DFT results

Task: estimate the r2SCAN-L result for Ti₃Cu [No. 225].
Answer: computed VBM–CBM gap 0.00 eV

Task: estimate the DFT-r2SCAN result for TaNb₂AsP₂ [No. 44].
Answer: computed VBM–CBM gap 0.00 eV

Task: estimate the DFT-HSE06 result for layered hexagonal MgMoN₂.
Answer: computed VBM–CBM gap 1.27 eV

Task: estimate the B3PW91 result for PbSi5 [C2/m] (+2.4% biaxial strain in the (001) plane, other dimensions held).
Answer: computed VBM–CBM gap 1.02 eV

Q: What does DD-RSH-CAM give for ordered Cs₀.₅Rb₀.₅Br [No. 166]?
A: The computed VBM–CBM gap is 7.62 eV.

Task: estimate the DD-r2SCANH result for Cs₂MgPbSe₄ [No. 121].
Answer: computed VBM–CBM gap 2.69 eV

Q: What does DD-r2SCANH give for ordered Ga₀.₇₅Al₀.₂₅P [No. 115] (under biaxial strain of +1.5% in the (001) plane, other dimensions fixed)?
A: The computed VBM–CBM gap is 2.22 eV.

Q: What does DFT-r2SCAN give for HfNbCN [No. 123]?
A: The computed VBM–CBM gap is 0.00 eV.

Q: What does DFT-HSE06 give for Cu3Zn [I4/mmm]?
A: The computed VBM–CBM gap is 0.00 eV.

Q: What does DFT-HSE06 give for MgCu₂SnTeSe₃ [No. 8]?
A: The computed VBM–CBM gap is 0.87 eV.

Task: estimate the vdW-DF-cx result for ordered ZnSe₀.₂₅S₀.₅Te₀.₂₅ [No. 8] (uniaxially strained by +3.6% along [100]).
Answer: computed VBM–CBM gap 0.74 eV

Task: estimate the DFT-r2SCAN result for Mn₂GeS₄ [No. 121] (remark: doubtful: it relaxed to a cell whose proportions differ from the given one's by over 8%).
Answer: computed VBM–CBM gap 2.05 eV

Q: What does SCAN give for cobalt monosilicide [No. 62] (biaxially strained by -2.4% in the (001) plane)?
A: The computed VBM–CBM gap is 0.00 eV.

Q: What does DD-r2SCANH give for beta′-molybdenum(VI) oxide (biaxially strained by -2% in the (001) plane)?
A: The computed VBM–CBM gap is 3.08 eV.
Experiment gives unstrained MoO3 (orthorhombic alpha-MoO3, Pnma) a band gap of 3.2 eV.

Task: estimate the DFT-HSE06 result for ordered Ba₀.₈Sr₀.₂Te [No. 166] (uniaxially strained by +2.4% along [0001]).
Answer: computed VBM–CBM gap 2.31 eV

Q: What does B3PW91 give for CaMgO2 [P4/nmm]?
A: The computed VBM–CBM gap is 4.64 eV.

Task: estimate the DFT-HSE06 result for CuHg2GaSe3S [P1].
Answer: computed VBM–CBM gap 0.60 eV

Task: estimate the DFT (LDA) result for ordered MnS₀.₇₅Se₀.₂₅ [No. 8] (cell parameters taken from Cd₄S₃Se) (remark: doubtful: the gap is so narrow that the bands may be crossed or inverted).
Answer: computed VBM–CBM gap 0.10 eV

Task: estimate the DFT-HSE06 result for ordered KMgAs₀.₅Sb₀.₅ [No. 99].
Answer: computed VBM–CBM gap 1.73 eV

Task: estimate the WC result for SrAl₅ [No. 216].
Answer: computed VBM–CBM gap 0.00 eV

Q: What does B1WC give for ordered AlP₀.₅Sb₀.₅ [No. 160] (under 1 GPa pressure)?
A: The computed VBM–CBM gap is 1.09 eV.

Task: estimate the DFT-HSE06 result for PtB [I41/amd] (on the lattice of NiB).
Answer: computed VBM–CBM gap 0.00 eV

Q: What does DFT-HSE06 give for Re₅Ga [No. 65] (biaxially strained by +3% in the (100) plane)?
A: The computed VBM–CBM gap is 0.00 eV.

Q: What does DFT (LDA) give for PtTeF₂ [No. 11]?
A: The computed VBM–CBM gap is 0.88 eV.